LDA gives W3Co2Al3 in P-62m a volume of 13.8 Å³/atom.
r2SCAN gives Mn2Co3Au3 in Pmmm a volume of 14.4 Å³/atom.
PET-OMat-S (machine-learned potential) gives MnFe3Al2 in Cmmm (at 2 GPa) a volume of 11.4 Å³/atom.
GFN1-xTB (tight binding) gives Al6AsP5 in Cm (+2% uniaxial strain along [001]) a volume of 21.6 Å³/atom.
PBEsol predicts that Co2AgCu2In in P3m1 has a volume of 13.3 Å³/atom.
PET-MAD-S 1.6 (machine-learned potential) predicts that ZrIrAl in P-62m has a volume of 17.3 Å³/atom.
r2SCAN predicts that MnAl2Ge in Cmcm (spins alternating (100) planes) has a volume of 15.1 Å³/atom.
PBEsol gives L12 TiPd3 (+1.2% biaxial strain in the (111) plane) a volume of 14.7 Å³/atom. Experiment gives unstrained TiPd3 (Pm-3m) a volume of 13.94 Å³/atom (diffraction).
PBEsol predicts that NaPbCoH6 in Cm has a volume of 10.1 Å³/atom.
rev-vdW-DF2 predicts that IrSF in P3m1 has a volume of 15.5 Å³/atom.
r2SCAN predicts that NiSbO2 in C2221 (spins ferromagnetic) has a volume of 13.6 Å³/atom.
LDA gives HfCoGe2 in P4/nmm a volume of 14.9 Å³/atom.
PBEsol predicts that LuMn2Sn2 in I4/mmm (-3% biaxial strain in the (100) plane) (remark: not the ground state) has a volume of 19.8 Å³/atom.
PBEsol gives MnCoSn2 in P6/mmm (spins parallel) a volume of 17.1 Å³/atom.
r2SCAN predicts that Ag3Rh3Ir6Al4 in Cm (at 8 GPa) has a volume of 14.1 Å³/atom.
PBEsol predicts that BaSrZn2Sn2 in P-3m1 (-1.6% biaxial strain in the (0001) plane) has a volume of 28.4 Å³/atom.